Calculated properties

With LDA, we obtain for monoclinic gallium telluride a calculated minimum vertical band gap of 0.724 eV. In experiments on it, the band gap is 1.66 eV (layered, 300 K).
With PW91, we obtain for the (100) facet of monoclinic ordered Hf$_{0.5}$Ti$_{0.5}$O$_{2}$ (No. 12) (15.0 Å thin film) a calculated minimum vertical band gap of 2.113 eV.
With HSE06@PBE, we obtain for the (110) facet of tetragonal zirconium silicate (No. 141) (7.0 Å thin film) a calculated minimum vertical band gap of 6.192 eV.
Calculations on the (010) facet of orthorhombic YScInN$_{3}$ (No. 44) (9.4 Å thin film) with LDA yield a calculated minimum vertical band gap of 1.312 eV.
With PBE, we obtain for the (11$\bar{2}$0) facet of trigonal MgHgZnS$_{3}$ (No. 156) (6.0 Å thin film) a calculated minimum vertical band gap of 2.145 eV.
Calculations on the (001) facet of BC8 carbon (8.9-Å-thick slab passivated with hydrogen) with HSE06@PBE yield a calculated minimum vertical band gap of 3.237 eV. Experiment gives bulk C (diamond, Fd-3m) a smallest direct gap of 7.3 eV.
Calculations on the (11$\bar{2}$0) facet of rhombohedral Al$_{4}$P$_{2}$AsSb (No. 160) (6.1 Å thin film) with HSE06 (remark: doubtful: the step to a band edge, which was taken from another method's bands, may not hold here) yield a calculated minimum vertical band gap of 0.685 eV.
Calculations on the (010) facet of monoclinic SnGe$_{2}$Te$_{3}$ (No. 8) (6.4 Å thin film) with HSE06@PBE yield a calculated minimum vertical band gap of 0.909 eV.
Calculations on a 2D sheet of monoclinic Sn$_{2}$GeSe$_{6}$ (No. 12) (2-layer) with HSE06+D3(BJ) yield a calculated minimum vertical band gap of 0.869 eV.
Calculations on a 2D sheet of monoclinic PtPdSe$_{2}$S$_{2}$ (No. 7) (1L) with HSE06@PBE yield a calculated minimum vertical band gap of 2.342 eV.
With PBEsol, we obtain for the (11$\bar{2}$0) facet of rhombohedral Cd$_{2}$PCl (No. 160) (6.5 Å thin film) a calculated minimum vertical band gap of 1.490 eV.
With PBEsol, we obtain for the (11$\bar{2}$0) facet of trigonal ordered Mg$_{0.5}$Zn$_{0.5}$Se (No. 156) (6.2 Å thin film) a calculated minimum vertical band gap of 2.371 eV.
With HSE06@PBE, we obtain for a 2D sheet of monoclinic BiSb$_{3}$Se$_{2}$Te$_{4}$ (No. 8) (1L) a calculated minimum vertical band gap of 1.356 eV.
Calculations on a 2D sheet of hexagonal WSeTe (No. 186) (2-layer) with PBE+rVV10L yield a calculated minimum vertical band gap of 0.944 eV.
With PBE0@PBE, we obtain for the (110) facet of monoclinic Cd$_{2}$Sn$_{3}$O$_{8}$ (No. 12) (10.9 Å thin film) a calculated minimum vertical band gap of 3.361 eV.
With HSE06@PBE, we obtain for the (001) facet of orthorhombic CsAgCl$_{2}$ (8.7 Å thin film) a calculated minimum vertical band gap of 4.199 eV.
Calculations on the (10$\bar{1}$0) facet of hexagonal KSnAs (No. 186) (7.1 Å thin film) with HSE06 yield a calculated minimum vertical band gap of 1.088 eV.
Calculations on the (001) facet of tetragonal ordered Sn$_{0.5}$Ge$_{0.5}$O$_{2}$ (No. 88) (8.0 Å thin film) with HSE06@PBE yield a calculated minimum vertical band gap of 3.056 eV.
Calculations on the (100) facet of β-NaFeO2-type magnesium silicon nitride (13.2 Å thin film) with PBE+D3 yield a calculated minimum vertical band gap of 2.382 eV. Measurements on MgSiN2 (Pna21) find a smallest direct gap of 6.35 eV (film, optical transmittance).
Calculations on a 2D sheet of rhombohedral indium monosulfide (No. 160) (1L) with LDA yield a calculated minimum vertical band gap of 1.799 eV. In the lab, bulk InS (β, orthorhombic) shows a smallest direct gap of 2.58 eV.
Calculations on the (001) facet of monoclinic ordered Ge$_{0.4}$Si$_{0.6}$ (No. 12) (5.3-Å-thick slab passivated with hydrogen) with LDA yield a calculated minimum vertical band gap of 2.099 eV.
With PBEsol, we obtain for the (0001) facet of rhombohedral scandium oxide (No. 167) (4.7 Å thin film) a calculated minimum vertical band gap of 2.976 eV. In the lab, bulk Sc2O3 (Ia-3) shows a band gap of 6.3 eV.
With PBE+D3(BJ), we obtain for a 2D sheet of monoclinic MgPb$_{3}$I$_{8}$ (No. 10) (1L) a calculated minimum vertical band gap of 2.746 eV.
With HSE06@PBE, we obtain for the (001) facet of orthorhombic bismuth phosphate (No. 63) (3.6 Å thin film) a calculated minimum vertical band gap of 4.792 eV.